HSE06 predicts that Br5 Cl1 Li1 Rb1 Sn1 in P1, triclinic has a crystallographic density D_x of 3.379 g/cm³, a mean NN distance of 2.649 Å, a unit-cell edge length a of 6.864 Å, a lattice parameter b of 6.903 Å, a lattice constant c of 7.660 Å and an average distance d_avg from Cl to the 2 nearest atoms of 2.508 Å.
r2SCAN gives Ba2 Mg6 Si3 in P6̄2m, hexagonal a crystallographic density D_x of 2.943 g/cm³, a mean NN distance of 2.870 Å, a unit-cell edge length a of 8.451 Å, a lattice constant c of 4.604 Å and an average distance d_avg from Si to the 5 nearest atoms of 2.778 Å.
PBEsol gives NaLiMn2Cl6 in R3 a crystallographic density D_x of 2.761 g/cm³, a mean NN distance of 2.503 Å, a unit-cell edge length a of 6.426 Å, a lattice constant c of 17.79 Å, an average distance d_avg from Na to the 6 nearest atoms of 2.766 Å and an average distance d_avg from Li to the 6 nearest atoms of 2.608 Å.
PBEsol predicts that Mg4BeZnS4Se2 in Amm2 has a crystallographic density D_x of 3.654 g/cm³, a mean NN distance of 2.443 Å, a unit-cell edge length a of 5.205 Å, a lattice parameter b of 5.209 Å, a lattice constant c of 15.35 Å and an average distance d_avg from Zn to the 6 nearest atoms of 2.585 Å.
r2SCAN predicts that Al4 Ge1 Sn1 Te2 in I4̄, tetragonal has a crystallographic density D_x of 4.041 g/cm³, a mean NN distance of 2.557 Å, a unit-cell edge length a of 6.098 Å, a lattice constant c of 12.25 Å, an average distance d_avg from Ge to the 4 nearest atoms of 2.463 Å and an average distance d_avg from Sn to the 4 nearest atoms of 2.623 Å.
r²SCAN+D3(BJ) predicts that Ga5 In1 S5 Te1 in Cm, monoclinic has a crystallographic density D_x of 4.336 g/cm³, a mean NN distance of 2.372 Å, a unit-cell edge length a of 16.29 Å, a lattice parameter b of 3.715 Å, a lattice constant c of 11.79 Å and a conventional unit-cell parameter β of 126.2 degrees.
r2SCAN gives Cu5NiSb2 in I4/mmm a crystallographic density D_x of 9.152 g/cm³, a mean NN distance of 2.687 Å, a unit-cell edge length a of 5.374 Å, a lattice constant c of 7.790 Å, an average distance d_avg from Ni to the 12 nearest atoms of 2.709 Å and an average distance d_avg from Cu to the 12 nearest atoms of 2.709 Å.
HSE06 gives Ba1 Cr1 Nb1 O6 Sr1 in F4̄3m, cubic (remark: not the ground state) a crystallographic density D_x of 6.151 g/cm³, a mean NN distance of 2.147 Å, a unit-cell edge length a of 7.953 Å, an average distance d_avg from Ba to the 12 nearest atoms of 2.812 Å and an average distance d_avg from Sr to the 12 nearest atoms of 2.812 Å.
r2SCAN gives Cr1 Ga1 Ta3 V3 in R3, rhombohedral a crystallographic density D_x of 11.31 g/cm³, a mean NN distance of 2.485 Å, a unit-cell edge length a of 6.970 Å, a lattice constant c of 8.556 Å, an average distance d_avg from V to the 14 nearest atoms of 2.863 Å and an average distance d_avg from Ta to the 14 nearest atoms of 2.870 Å.
r2SCAN predicts that N2 Ti1 V3 in Imma, orthorhombic has a crystallographic density D_x of 5.751 g/cm³, a mean NN distance of 1.970 Å, a unit-cell edge length a of 5.839 Å, a lattice parameter b of 6.625 Å, a lattice constant c of 6.829 Å and an average distance d_avg from Ti to the 3 nearest atoms of 2.046 Å.
HSE06 predicts that Mg2 O6 P1 Sb1 in Cmcm, orthorhombic has a crystallographic density D_x of 4.055 g/cm³, a mean NN distance of 1.778 Å, a unit-cell edge length a of 7.801 Å, a lattice parameter b of 11.97 Å, a lattice constant c of 5.214 Å and an average distance d_avg from Sb to the 4 nearest atoms of 2.096 Å.
r2SCAN predicts that Fe2 Ni3 Pd2 Pt3 in P1, triclinic has a crystallographic density D_x of 13.49 g/cm³, a mean NN distance of 2.575 Å, a unit-cell edge length a of 4.611 Å, a lattice parameter b of 5.318 Å, a lattice constant c of 5.964 Å and an average distance d_avg from Ni to the 12 nearest atoms of 2.654 Å.
PBEsol gives FeMn5Pt4 in Amm2 (remark: doubtful) a crystallographic density D_x of 13.79 g/cm³, a mean NN distance of 2.496 Å, a unit-cell edge length a of 4.288 Å, a lattice parameter b of 2.878 Å, a lattice constant c of 21.68 Å and an average distance d_avg from Mn to the 12 nearest atoms of 2.665 Å.
PBEsol gives Li6P2Te3Se5 in P1 a crystallographic density D_x of 3.717 g/cm³, a mean NN distance of 2.374 Å, a unit-cell edge length a of 6.614 Å, a lattice parameter b of 7.029 Å, a lattice constant c of 8.485 Å and a mean nearest-neighbor distance d_NN(Se) of 2.226 Å.
r2SCAN gives Ag8Al in I4/mmm a crystallographic density D_x of 9.642 g/cm³, a mean NN distance of 2.844 Å, a unit-cell edge length a of 8.642 Å, a lattice constant c of 4.104 Å and an average distance d_avg from Ag to the 12 nearest atoms of 2.891 Å.
r²SCAN+D3(BJ) gives PtPd3Te2Se6 in P1 a crystallographic density D_x of 8.187 g/cm³, a mean NN distance of 2.547 Å, a unit-cell edge length a of 6.283 Å, a lattice parameter b of 6.292 Å, a lattice constant c of 7.620 Å and an average distance d_avg from Te to the 3 nearest atoms of 2.655 Å.
r²SCAN+D3(BJ) gives S3 Se2 Sn2 Ta1 Te1 in Cm, monoclinic a crystallographic density D_x of 5.839 g/cm³, a mean NN distance of 2.594 Å, a unit-cell edge length a of 14.10 Å, a lattice parameter b of 3.615 Å, a lattice constant c of 9.240 Å and a conventional unit-cell parameter β of 104.9 degrees.
r²SCAN+D3(BJ) gives Mo3 S6 Te2 Zr1 in Imm2, orthorhombic a crystallographic density D_x of 5.499 g/cm³, a mean NN distance of 2.478 Å, a unit-cell edge length a of 3.346 Å, a lattice parameter b of 25.66 Å, a lattice constant c of 5.814 Å and an average distance d_avg from Mo to the 3 nearest atoms of 2.413 Å.
r2SCAN gives Be1 Hg4 S1 Se3 Te1 in C2, monoclinic a crystallographic density D_x of 7.392 g/cm³, a mean NN distance of 2.520 Å, a unit-cell edge length a of 5.902 Å, a lattice parameter b of 31.00 Å, a lattice constant c of 5.932 Å and a conventional unit-cell parameter β of 90.16 degrees.
r2SCAN gives Ag3 Cu1 Li1 Zn4 in Imm2, orthorhombic a crystallographic density D_x of 8.242 g/cm³, a mean NN distance of 2.619 Å, a unit-cell edge length a of 3.958 Å, a lattice parameter b of 8.124 Å, a lattice constant c of 8.216 Å and an average distance d_avg from Ag to the 12 nearest atoms of 2.783 Å.
r²SCAN+D3(BJ) predicts that S7 Se1 Ti2 Zr2 in Cm, monoclinic has a crystallographic density D_x of 3.785 g/cm³, a mean NN distance of 2.467 Å, a unit-cell edge length a of 11.62 Å, a lattice parameter b of 7.120 Å, a lattice constant c of 8.472 Å and a conventional unit-cell parameter β of 133.3 degrees.
r2SCAN gives Al1 Cu2 In2 Ni2 in Amm2, orthorhombic a crystallographic density D_x of 8.433 g/cm³, a mean NN distance of 2.581 Å, a unit-cell edge length a of 4.364 Å, a lattice parameter b of 4.362 Å, a lattice constant c of 20.73 Å and an average distance d_avg from Al to the 14 nearest atoms of 2.800 Å.
r2SCAN gives Au1 Ni8 Pd1 Sn2 in P1̄, triclinic a crystallographic density D_x of 10.85 g/cm³, a mean NN distance of 2.563 Å, a unit-cell edge length a of 4.512 Å, a lattice parameter b of 5.985 Å, a lattice constant c of 6.517 Å and an average distance d_avg from Au to the 12 nearest atoms of 2.642 Å.
r2SCAN gives Co4 Ir8 Mo3 Ta1 in Cm, monoclinic a crystallographic density D_x of 17.12 g/cm³, a mean NN distance of 2.608 Å, a unit-cell edge length a of 10.80 Å, a lattice parameter b of 8.626 Å, a lattice constant c of 5.377 Å and a conventional unit-cell parameter β of 119.8 degrees.
PBEsol gives D019 MoRh₃ in P6₃/mmc, hexagonal a crystallographic density D_x of 12.18 g/cm³, a mean NN distance of 2.669 Å, a unit-cell edge length a of 5.430 Å, a lattice constant c of 4.320 Å and an average distance d_avg from Rh to the 12 nearest atoms of 2.692 Å. Measurements on MoRh3 (P63/mmc) find a = 5.456, c = 4.35 Å (diffraction).
r2SCAN predicts that SrNiSO2 in Cmcm has a crystallographic density D_x of 4.615 g/cm³, a mean NN distance of 2.093 Å, a unit-cell edge length a of 5.755 Å, a lattice parameter b of 10.61 Å, a lattice constant c of 4.958 Å and an average distance d_avg from O to the 2 nearest atoms of 1.869 Å.
r2SCAN gives magnesium orthotitanate in P1̄, triclinic a crystallographic density D_x of 3.287 g/cm³, a mean NN distance of 1.941 Å and an average distance d_avg from Ti to the 6 nearest atoms of 1.994 Å. Experimentally, Mg2TiO4 (Fd-3m) has a density of 3.52 g/cm³ (single crystal, synthetic octahedral crystals, specific gravity).
HSE06 predicts that Ga2 In1 N6 Sc3 in P1, triclinic has a crystallographic density D_x of 4.831 g/cm³, a mean NN distance of 2.014 Å, a unit-cell edge length a of 5.837 Å, a lattice parameter b of 5.838 Å, a lattice constant c of 5.853 Å and an average distance d_avg from In to the 4 nearest atoms of 2.157 Å.
r2SCAN predicts that Cd3 In3 Pd2 in Amm2, orthorhombic has a crystallographic density D_x of 8.928 g/cm³, a mean NN distance of 2.793 Å, a unit-cell edge length a of 8.893 Å, a lattice parameter b of 3.795 Å, a lattice constant c of 9.859 Å and an average distance d_avg from In to the 3 nearest atoms of 2.807 Å.
r2SCAN predicts that VSn2 in P6222 has a crystallographic density D_x of 8.104 g/cm³, a mean NN distance of 2.891 Å, a unit-cell edge length a of 5.258 Å, a lattice constant c of 7.405 Å and an average distance d_avg from Sn to the 10 nearest atoms of 2.982 Å.
PBEsol gives Cd2 Mg1 S6 Zn3 in P31m, trigonal a crystallographic density D_x of 4.096 g/cm³, a mean NN distance of 2.366 Å, a unit-cell edge length a of 6.784 Å, a lattice constant c of 6.486 Å, an average distance d_avg from Mg to the 4 nearest atoms of 2.409 Å and an average distance d_avg from Cd to the 4 nearest atoms of 2.495 Å.
r2SCAN predicts that Ge1 Hf1 Si1 Ta3 in C2, monoclinic has a crystallographic density D_x of 13.47 g/cm³, a mean NN distance of 2.645 Å, an average distance d_avg from Si to the 10 nearest atoms of 2.663 Å and an average distance d_avg from Ge to the 10 nearest atoms of 2.663 Å.